Experimentally, SiO2 (P63/mmc) at ambient pressure has a volume of 15.23 Å³/atom (diffraction).
Task: estimate the non-SCC DFTB (tight binding) result for β-tridymite SiO<sub>2</sub> (at 2 GPa).
Answer: V/N 16.0 Å³/atom

Q: What does revPBE give for C2 Lu2 Mg1 (No. 164)?
A: The V/N is 15.7 Å³/atom.

In experiments on CrSb (P63/mmc), the volume is 19.88 Å³/atom (diffraction).
Q: What does DFT-PBEsol give for NiAs-type CrSb (P63/mmc)?
A: The V/N is 19.3 Å³/atom.

As measured, unstrained Cu2HgGeS4 (I-42m) has a volume of 19.84 Å³/atom (diffraction).
Q: What does DFT-PBEsol give for stannite-type Cu<sub>2</sub>HgGeS<sub>4</sub> (+1.5% biaxial strain in the (001) plane)?
A: The V/N is 19.6 Å³/atom.

Task: estimate the PET-OMAD-S+D3(BJ) (machine-learned potential) result for Cd5 Hg2 Se1 Te6 (No. 44) (+1% biaxial strain in the (001) plane).
Answer: V/N 32.3 Å³/atom

Q: What does EAM (force field) give for Al5 Ti3 (No. 47) (+2% uniaxial strain along [100])?
A: The V/N is 16.8 Å³/atom.

Task: estimate the DFT (r2SCAN) result for YPtBi (F-43m).
Answer: V/N 25.1 Å³/atom

Task: estimate the DFT-PBE result for Cl1 In1 Li1 P1 (No. 187).
Answer: V/N 27.0 Å³/atom

Q: What does MEAM (force field) give for MnFe2Co4Ni5 (Pmmm) (+3.6% uniaxial strain along [001])?
A: The V/N is 11.4 Å³/atom.

Experiment gives Cd1 Lu2 S4 (Fd-3m) a volume of 23.41 Å³/atom (diffraction).
Q: What does MACE-MPA-0 (machine-learned potential) give for Cd1 Lu2 S4 (No. 227)?
A: The V/N is 24.7 Å³/atom.

Q: What does DFT (r2SCAN) give for TaNb3O8 (P2/m)?
A: The V/N is 11.8 Å³/atom.

When unstrained NbNO (P21/c) is measured, the volume is 10.65 Å³/atom (diffraction).
Q: What does DFT-PBEsol give for NbNO (I41md) (-1.5% biaxial strain in the (001) plane)?
A: The V/N is 12.8 Å³/atom.

Q: What does GFN1-xTB (tight binding) give for Al1 Ga3 N4 (No. 9)?
A: The V/N is 12.8 Å³/atom.

Q: What does DFT-PBE give for O4 Si1 Sn1 (No. 4) (+3% biaxial strain in the (001) plane)?
A: The V/N is 19.3 Å³/atom.

Task: estimate the DFT (r2SCAN) result for As1 Ga2 In1 Sb2 (No. 44).
Answer: V/N 28.7 Å³/atom

Q: What does PBE+D3 give for Cl6 Na1 Pb2 Rb1 (No. 123) (at 3 GPa)?
A: The V/N is 32.5 Å³/atom.

Q: What does DFT-PBE give for Al1 In1 S3 (No. 155)?
A: The V/N is 20.1 Å³/atom.

Task: estimate the DFT-PBE result for TaNb2WC2 (P3m1) (P3m1 order with 20% unlike pairs).
Answer: V/N 13.7 Å³/atom

Q: What does PET-OMAD-S (machine-learned potential) give for TiTaSiGe (Pmmm) (-1% uniaxial strain along [100])?
A: The V/N is 15.4 Å³/atom.

Task: estimate the PET-OMat-S (machine-learned potential) result for Mg2 S4 Se1 Zn3 (No. 160) (+3% uniaxial strain along [11-20]).
Answer: V/N 22.3 Å³/atom

As measured, Sc (P63/mmc) at ambient pressure has a volume of 24.81 Å³/atom (diffraction).
Task: estimate the DFT-PBE result for hcp Sc (No. 194) (at 1.5 GPa).
Answer: V/N 24.0 Å³/atom

Task: estimate the DFT-PBE result for Ge5 Sn1 (No. 155).
Answer: V/N 21.6 Å³/atom

Measurements on Te (P3121) at ambient pressure find a volume of 33.94 Å³/atom (diffraction).
Q: What does DFT-PBEsol give for Te (No. 55) (at 4 GPa)?
A: The V/N is 29.3 Å³/atom.

Task: estimate the SevenNet-l3i5 (machine-learned potential) result for Cd1 O4 Se1 (No. 63).
Answer: V/N 15.3 Å³/atom